A neutral Ga-on-Ag antisite (next to 10 Ag and 2 Ga) in Ag8Ga (I4/mmm) (27-atom cell) was studied in HSE, where its density of states N(E) averaged over approximately E$_{F}$ ± 0.4 eV equals 0.239 states/eV per atom.
Ge substituting for Ga in L21 VFe$_{2}$Ga (1 of 8 replaced) was studied in GGA-PBEsol, where its density of states N(E) averaged over approximately E$_{F}$ ± 0.4 eV equals 0.828 states/eV per atom.
Within r²SCAN, Co substituting for Al in Hf3AlN (Cmcm) (1 in 6) is found to have a density of states N(E) averaged over approximately E$_{F}$ ± 0.4 eV of 0.513 states/eV per atom.
Within SevenNet-l3i5 (machine-learned potential), Ca$_{5}$RhPd$_{4}$ (P4/mmm, tetragonal) is found to have a C$_{44}$ of 22.56 GPa, an isotropic Poisson ratio (VRH) of 0.362, a longitudinal sound velocity v$_{l}$ (polycrystalline) of 3.950 km s⁻¹, an isotropic aggregate V$_{S}$ of 1.839 km s⁻¹ and a Θ$_{D}$ (elastic) of 221.3 K.
S substituting for Sb (site 4 of 4) in HgGa$_{4}$Sb$_{4}$Se (Cm, monoclinic) (1 of 12 replaced) was studied in r²SCAN (remark: doubtful), where its substitutional energy equals 0.25 eV.
Within r²SCAN, neutral Sb on the Ni site in CaNiSb$_{2}$ (P4/nmm, tetragonal) (32-atom supercell, referenced to the pure elements) is found to have an E$_{form}$ of 1.91 eV.
TaRh$_{2}$ (Cmcm, orthorhombic) was studied in r2SCAN+D3(BJ)-ATM+SOC, where its E$_{form}$ equals -0.58 eV atom⁻¹.
Ga$_{2}$Ti$_{2}$O$_{7}$ (P2$_{1}$/c, monoclinic) was studied in GGA-PBEsol, where its isotropic aggregate V$_{S}$ equals 2.372 km s⁻¹ and its Θ$_{D}$ (elastic) equals 342.9 K.
LiAgAlGaS4 (I-4) was studied in GGA-PBEsol, where its C$_{44}$ equals 30.89 GPa, its maximum phonon frequency at Γ (simulation cell) equals 432.2 cm-1, its formation energy referenced to the I$\bar{4}$ phases of LiAgAl$_{2}$S$_{4}$ and LiAgGa$_{2}$S$_{4}$ equals 2.586 meV/atom, its isotropic Poisson ratio (VRH) equals 0.332, its longitudinal sound velocity v$_{l}$ (polycrystalline) equals 5.012 km s⁻¹ and its isotropic aggregate V$_{S}$ equals 2.512 km s⁻¹.
Within HSE06+D3, a two-dimensional crystal of MoSSe (R3m, rhombohedral) (4 ML) (remark: doubtful) is found to have an ionisation energy of 4.95 eV.
A neutral N vacancy (next to 3 Hf and 3 In) in Sc$_{2}$InHf$_{2}$N$_{5}$ (C2/m, monoclinic) (30-atom host supercell) was studied in GGA-PBEsol, where its density of states N(E) averaged over approximately E$_{F}$ ± 0.4 eV equals 0.194 states/eV per atom.
Nb$_{7}$V (I4/mmm, tetragonal) was studied in r²SCAN, where its density of states N(E) averaged over approximately E$_{F}$ ± 0.4 eV equals 1.418 states/eV per atom.
MgBeSnPbP4 (I-4) was studied in SevenNet-0 (machine-learned potential), where its V/N equals 23.6 Å³ per atom.
Pt2Ni3Si2 (C2/m) was studied in PBEsol+DMFT, where its largest persistent d-electron local moment in the paramagnet equals 0.068 μB, its maximum instantaneous local moment of a d shell equals 0.980 μB and its ratio of the quasiparticle effective mass to the band mass equals 1.251.
Within B1WC, vanadium substituting for Sr in rocksalt SrO (Fm$\bar{3}$m, cubic) (1 of 16 replaced) (remark: doubtful) is found to have a calculated largest spacing between adjacent energy levels near the Fermi level of 2.278 eV. When undoped SrO (Fm-3m) is measured, the band gap is 5.7 eV.
Zr3Pd4P4 (Immm) was studied in HISS, where its density of states N(E) averaged over approximately E$_{F}$ ± 0.4 eV equals 0.234 states/eV per atom.
Within TASK, Ge substituting for Ta in TaSi2 (P3112) (1 in 9) (remark: doubtful: the average over energy may be far from the value at the Fermi level itself, and can even change the other way) is found to have a density of states N(E) averaged over approximately E$_{F}$ ± 0.4 eV of 0.253 states/eV per atom.
ScFeAl$_{2}$ (P4/mmm, tetragonal) was studied in rMS-RPBEl, where its density of states N(E) averaged over approximately E$_{F}$ ± 0.2 eV equals 0.487 states/eV per atom, its avg. Fermi velocity v$_{F}$ equals 3.839 10⁵ m/s, its spin polarisation of the electronic states near the Fermi level equals 2.00 % and its maximum site-projected spin moment equals 2.111 μB.
A neutral Fe vacancy in Ta$_{3}$Nb$_{4}$Fe (P4/mmm, tetragonal) (32-atom host supercell) was studied in r²SCAN (remark: doubtful), where its net spin magnetic moment per cell equals 2.263 μB.
Within r²SCAN, Te substituting for P (next to 4 In) in InGaP$_{2}$ (P$\bar{4}$m2, tetragonal) (1 of 12 replaced) is found to have a substitutional energy of 1.34 eV.
AuFeF$_{6}$ (P$\bar{1}$, triclinic) was studied in HSE, where its maximum site-projected spin moment equals 4.303 μB.
A sheet of TaMoSe3Te (Cm) (1 layer) was studied in HSE06+D3(BJ) (remark: doubtful: it includes the strain energy of another functional's geometry), where its E$_{form}$ equals -0.56 eV atom⁻¹.
Neutral P on the Ga site in InGaPSb (I2$_{1}$2$_{1}$2$_{1}$, orthorhombic) (32-atom host supercell) was studied in LDA, where its calculated energy gap between occupied and unoccupied states equals 0.000 eV.
The (110) surface of Y3Ag8 (C2/m) (7.6 Å film) was studied in GGA-PBEsol (remark: doubtful: the cells may differ in a second way, such as a distortion that only some of them made, so their differences needn't come from the stated change), where its surface energy equals 1.04 J/m^2.
Sr substituting for Gd in GdNiO$_{3}$ (R$\bar{3}$c, rhombohedral) (1 of 8 replaced) was studied in GGA-PBEsol, where its maximum site-projected spin moment equals 6.862 μB.
a Mg$_{2}$CdZnO$_{4}$(100) slab (I$\bar{4}$2m, tetragonal) (t$_{film}$ = 4.7 Å) was studied in GGA-PBEsol, where its conduction band minimum below the vacuum level equals 5.72 eV.
Ru$_{2}$CuAl$_{3}$ (P4/mmm, tetragonal) was studied in HSE, where its density of states N(E) averaged over approximately E$_{F}$ ± 0.4 eV equals 0.216 states/eV per atom.
A neutral Hf vacancy in MgHfPt$_{2}$Sb$_{2}$ (Fdd2, orthorhombic) (24-atom supercell, referenced to the pure elements) was studied in GGA-PBEsol, where its E$_{form}$ equals 3.16 eV.
AlPS$_{4}$ (C2/m, monoclinic) was studied in BLYP+D3, where its electron effective mass m* equals 0.61 m_0.
MnFe$_{2}$Co$_{2}$Ni$_{7}$ (P4/mmm, tetragonal) was studied in GGA-PBEsol, where its density of states N(E) averaged over approximately E$_{F}$ ± 0.4 eV equals 0.948 states/eV per atom, its spin polarisation of the electronic states near the Fermi level equals -20.32 % and its maximum site-projected spin moment equals 3.113 μB.
La6Ir2CoAu (R3) was studied in GGA-PBEsol, where its density of states N(E) averaged over approximately E$_{F}$ ± 0.4 eV equals 0.800 states/eV per atom.
Fe substituting for Al (14-fold site) in RhPtNiAl$_{3}$ (P4mm, tetragonal) (dopant: Fe, 16.7%) was studied in WC, where its density of states N(E) averaged over approximately E$_{F}$ ± 0.4 eV equals 0.542 states/eV per atom, its spin polarisation of the electronic states near the Fermi level equals -25.87 %, its net spin magnetic moment per cell equals 3.522 μB and its maximum site-projected spin moment equals 2.816 μB.